With HSE, we obtain for a neutral interstitial O atom in ScZrSi (space group P4/nmm) (pure-element reservoirs, 24-atom supercell) (remark: doubtful: it includes the strain energy of another functional's geometry) a ΔE_f of -4.7 eV.
Calculations on TaSn2SSe5 (space group P3m1) with rMS-RPBEl yield a D(E) averaged from about 0.4 eV below to about 0.4 eV above E_F of 0.230 states/eV per atom.
With r²SCAN, we obtain for Cd6HgSe7 (space group R3m) a unit-cell parameter a of 4.344 Å and a c-axis length of 74.39 Å.
With PET-MAD-S 1.6 (machine-learned potential), we obtain for the (11-20) surface of Cu6Zn (space group R-3) (10.1 Å film) a surface energy σ of 1.8 J m-2.
Calculations on Ru substituting for Si in SiN2 (space group Pa-3) (25% Ru) with HSE12 yield a calculated widest DOS gap near the Fermi level E_F of 1.892 eV, a calculated HOMO-LUMO gap of 0.829 eV, a total spin magnetic moment of the cell of 1.997 μ_B and a maximum local spin moment of 1.643 μ_B.
With r²SCAN, we obtain for the (11-20) facet of K4HgP2 (space group R-3m) (14.0 Å thick film) a VBM depth below vacuum of 2.8 eV.
Calculations on a substitutional Al impurity at the Sn site (site 2 of 3) in Sn3SbBi3 (space group P-1) (doped with 16.7% aluminum) with GGA-PBEsol yield a D(E) averaged from about 0.4 eV below to about 0.4 eV above E_F of 0.530 states/eV per atom.
Calculations on the (11-20) facet of YScSe2 (space group R3m) (3.8 Å thick film) with DFT-LDA yield a D(E) averaged from about 0.2 eV below to about 0.2 eV above E_F of 0.910 states/eV per atom.
With r²SCAN, we obtain for a substitutional Na impurity at the Ti site in B11 TiAu (space group P4/nmm) (doped with 25% sodium) a unit-cell parameter a of 3.467 Å, a c-axis length of 5.886 Å, an average distance from the dopant site to its 14 nearest neighbors of 3.064 Å and a relative variation of the volume per atom of 5.077 %.
Calculations on Ru4CuAl5 (space group P4/m) with r²SCAN yield a volume per atom of 13 Å3/atom.
With r2SCAN+D3(BJ), we obtain for a substitutional Sn impurity at the Pt site in PtTe (space group R-3m) (on 1 of 14 sublattice sites) a D(E) averaged from about 0.4 eV below to about 0.4 eV above E_F of 0.443 states/eV per atom.
With r²SCAN, we obtain for a neutral Si monovacancy (next to 2 Ge and 2 Si) in GeSi3 (space group Pmm2) (cell size N_atoms = 32) (remark: doubtful: the moment doesn't fit the electron count, so bands are partly filled on this k-mesh) a total spin magnetic moment of the cell of 0.812 μ_B and a maximum local spin moment of 0.196 μ_B.
With r²SCAN, we obtain for a neutral Mg-on-Si antisite in MgAg2SiS4 (space group I-42m) (32-atom cell) a mean outward relaxation of the nearest neighbours around the defect of 0.259 Å and a maximum change in position of a host atom of 0.275 Å.
Calculations on Pb substituting for Tl in Tl2ReCl6 (space group Fm-3m) (1 in 8) with BLYP (remark: not the ground state) yield a total spin magnetic moment of the cell of 11 μ_B and a maximum local spin moment of 2.131 μ_B.
Calculations on the (111) facet of CoPt3 (space group Pm-3m) (11.1 Å thick film) with GGA-PBEsol yield a workfunction of 5.5 eV.
With SG4, we obtain for AuIn2 (space group I4/mcm) a volume per atom of 22 Å3/atom. In experiments on AuIn2 (Fm-3m), the volume is 22.91 Å³/atom (diffraction).
With HSE, we obtain for the (100) facet of Na4LiI5 (space group Immm) (8.9 Å thick film) a calculated E_gap of 4.3 eV.
With HSE, we obtain for the (100) surface of BaCuCrAs2 (space group I-4m2) (6.1 Å film) (remark: doubtful: the cells may differ in a second way, such as a distortion that only some of them made, so their differences needn't come from the stated change) a workfunction of 3.4 eV.
With HSE, we obtain for Mo substituting for V in A15 V3Pt (space group Pm-3n) (1 in 24) a D(E) averaged from about 0.4 eV below to about 0.4 eV above E_F of 0.786 states/eV per atom.
With DFT-LDA, we obtain for the (001) facet of CsC2N5 (space group C2/c) (9.0 Å thick film) a CBM depth below vacuum of 2.3 eV.
Calculations on the (110) surface of Fe3Pt2Ni5 (space group P4/mmm) (3.7 Å film) with r²SCAN (remark: doubtful) yield a D(E) averaged from about 0.2 eV below to about 0.2 eV above E_F of 0.843 states/eV per atom.
With r²SCAN, we obtain for the (110) facet of Ta4W3Mo4 (space group C2/m) (8.9 Å thick film) a D(E) averaged from about 0.2 eV below to about 0.2 eV above E_F of 0.748 states/eV per atom.
With r2SCAN+D3(BJ), we obtain for Ga2Te5 (space group C2/m) a unit-cell parameter a of 13.38 Å, a b of 4.172 Å and a c-axis length of 9.969 Å.
Calculations on the (100) facet of Rh3Pt (space group I4/mmm) (5.7 Å thick film) with HISS (remark: doubtful: it includes the strain energy of another functional's geometry) yield a surface energy σ of 2.6 J m-2.